Simulation summary

GaRhRuZr in F-43m was studied in MS0, where its atomic volume equals 15.2 Å3/atom.

Within PET-OMat-S (machine-learned potential), GeLa₂PtSi₂ in Pmm2 is found to have an atomic volume of 22.6 Å3/atom.

Within PBEsol, BaF₆Mo in R-3m is found to have an atomic volume of 14.7 Å3/atom.

Al₆Ba₂CuPd in R-3m was studied in r2SCAN, where its atomic volume equals 22.8 Å3/atom.

Ga2Sb in P63/mmc (+2.4% uniaxial strain along [0001]) was studied in PBEsol, where its atomic volume equals 21.6 Å3/atom.

C₆Si₅Ti in P3m1 was studied in r2SCAN+SOC, where its atomic volume equals 10.8 Å3/atom.

IrO2 in P42/mnm was studied in PBEsol, where its atomic volume equals 10.5 Å3/atom. Experimentally, it has a volume of 10.68 Å³/atom (diffraction).

Within HSE06+D3(BJ), AlS in C2/m is found to have an atomic volume of 21.0 Å3/atom.

Cs2CoS2F in P-3m1 was studied in r2SCAN+rVV10, where its atomic volume equals 21.7 Å3/atom.

Within r2SCAN+D3(BJ), Ca₃GeO₈Sr₃ in C2/m is found to have an atomic volume of 15.2 Å3/atom.

chalcopyrite AgGaSe₂ (+0.8% [110] uniaxial strain) was studied in r2SCAN, where its atomic volume equals 24.9 Å3/atom. Experimentally, unstrained AgGaSe2 (I-42d) has a volume of 24.42 Å³/atom (diffraction).

Ir₃Nb₂ in Immm was studied in MACE-MPA-0 (machine-learned potential), where its atomic volume equals 15.9 Å3/atom.

CNTaZr₂ in C2 was studied in r2SCAN, where its atomic volume equals 14.0 Å3/atom.

Within AM05, Sr2SnO4 in Cmce is found to have an atomic volume of 14.9 Å3/atom.

In₄NPSb₂ in I-4 was studied in PET-OMat-S (machine-learned potential), where its atomic volume equals 27.5 Å3/atom.

AgSScSe in Cm ((010) in-plane biaxial strain of -3%) was studied in PBEsol, where its atomic volume equals 19.1 Å3/atom.